Computed values

At the PET-OMat-S (machine-learned potential) level, Ru4Sn3Si [R3, no. 146] shows a stiffness matrix element C44 of 48.07 GPa, a polycrystalline Poisson's ratio ν (Hill average) of 0.334, a longitudinal sound velocity vl (polycrystalline) of 4.767 km/s, a polycrystalline transverse sound velocity of 2.379 km/s and a Debye temperature derived from elastic moduli of 311.7 K.
According to PET-OMat-S (machine-learned potential), Ge5SiN8 [R-3m, no. 166] has a stiffness matrix element C44 of 152.4 GPa, a polycrystalline Poisson's ratio ν (Hill average) of 0.175, a theoretical Vickers hardness (Hv, empirical model) of 26.84 GPa, a longitudinal sound velocity vl (polycrystalline) of 8.655 km/s, a polycrystalline transverse sound velocity of 5.432 km/s and a Debye temperature derived from elastic moduli of 829.1 K.
At the optB86b-vdW level, Cu [Fm-3m, no. 225] shows a stiffness matrix element C44 of 82.52 GPa, a polycrystalline Poisson's ratio ν (Hill average) of 0.341, a longitudinal sound velocity vl (polycrystalline) of 4.929 km/s, a polycrystalline transverse sound velocity of 2.424 km/s and a Debye temperature derived from elastic moduli of 357.0 K. Measurements on Cu (Fm-3m) find a C44 of 75.4 GPa (single crystal, 298 K, adiabatic), a Poisson's ratio of 0.35 (fcc, 293 K), a longitudinal speed of sound of 4700 m/s (typical value), a transverse speed of sound of 2.326 km/s (fcc, resonant ultrasound spectroscopy) and a Debye temperature of 315 K (3-layer polytype, calorimetric, Debye curve fitted where Cm = half of 3R).
At the PET-OMat-S (machine-learned potential) level, PtCo3Si4 [R3, no. 146] shows a stiffness matrix element C44 of 70.82 GPa.
At the GFN1-xTB (tight binding) level, Ga5P3As2 [R3m, no. 160] shows a stiffness matrix element C44 of 32.01 GPa.
According to PET-MAD-S 1.6 (machine-learned potential), LiGa2 [P6/mmm, no. 191] has a stiffness matrix element C44 of 15.31 GPa, a polycrystalline Poisson's ratio ν (Hill average) of 0.267, a longitudinal sound velocity vl (polycrystalline) of 4.194 km/s, a polycrystalline transverse sound velocity of 2.363 km/s and a Debye temperature derived from elastic moduli of 306.1 K.
At the SevenNet-0 (machine-learned potential) level, RuNi3Si2 [P-3m1, no. 164] shows a stiffness matrix element C44 of 47.66 GPa.
According to PBE+D3(BJ), Zr2SSe3 [P-3m1] has a stiffness matrix element C44 of 5.48 GPa.
At the MACE-MPA-0 (machine-learned potential) level, HgCdSeTe [P3m1, no. 156] shows a stiffness matrix element C44 of 11.17 GPa, a polycrystalline Poisson's ratio ν (Hill average) of 0.342, a longitudinal sound velocity vl (polycrystalline) of 2.899 km/s, a polycrystalline transverse sound velocity of 1.422 km/s and a Debye temperature derived from elastic moduli of 147.3 K.
According to rigid-ion Morse (force field), Ca2ZrTiO6 [P4/mmm, no. 123] has a stiffness matrix element C44 of 79.65 GPa, a polycrystalline Poisson's ratio ν (Hill average) of 0.264, a longitudinal sound velocity vl (polycrystalline) of 8.801 km/s, a polycrystalline transverse sound velocity of 4.987 km/s and a Debye temperature derived from elastic moduli of 705.0 K.
According to PBE+D3(BJ), BiAsSeTe2 [R3m, no. 160] has a stiffness matrix element C44 of 35.30 GPa.
At the SevenNet-l3i5 (machine-learned potential) level, Co3Pd5Ni2 [P3m1] shows a stiffness matrix element C44 of 50.51 GPa, a polycrystalline Poisson's ratio ν (Hill average) of 0.354, a longitudinal sound velocity vl (polycrystalline) of 5.136 km/s, a polycrystalline transverse sound velocity of 2.444 km/s and a Debye temperature derived from elastic moduli of 344.6 K.
According to GGA-PBE, rock-salt SnC has a stiffness matrix element C44 of 98.08 GPa.
At the GGA-PBEsol level, CsCl-type RuZr shows a stiffness matrix element C44 of 67.98 GPa, a polycrystalline Poisson's ratio ν (Hill average) of 0.313, a longitudinal sound velocity vl (polycrystalline) of 5.744 km/s, a polycrystalline transverse sound velocity of 2.996 km/s and a Debye temperature derived from elastic moduli of 389.2 K.
At the PET-OMAD-S (machine-learned potential) level, Li2TiWO6 [R3] shows a stiffness matrix element C44 of 58.29 GPa, a polycrystalline Poisson's ratio ν (Hill average) of 0.255, a longitudinal sound velocity vl (polycrystalline) of 6.050 km/s, a polycrystalline transverse sound velocity of 3.472 km/s and a Debye temperature derived from elastic moduli of 533.8 K.
At the AM05 level, trigonal Te [P3_121, no. 152] shows a stiffness matrix element C44 of 44.83 GPa, a polycrystalline Poisson's ratio ν (Hill average) of 0.214, a longitudinal sound velocity vl (polycrystalline) of 3.093 km/s, a polycrystalline transverse sound velocity of 1.866 km/s and a Debye temperature derived from elastic moduli of 193.0 K. In the lab, it shows a C44 of 31.3 GPa (single crystal, 295 K, sound velocity), a Poisson's ratio of 0.33 (hexagonal), a longitudinal speed of sound of 2610 m/s, a transverse speed of sound of 1.41 km/s (polycrystal, 98% dense, ultrasonic pulse-echo) and a Debye temperature of 153 K (low temperature limit).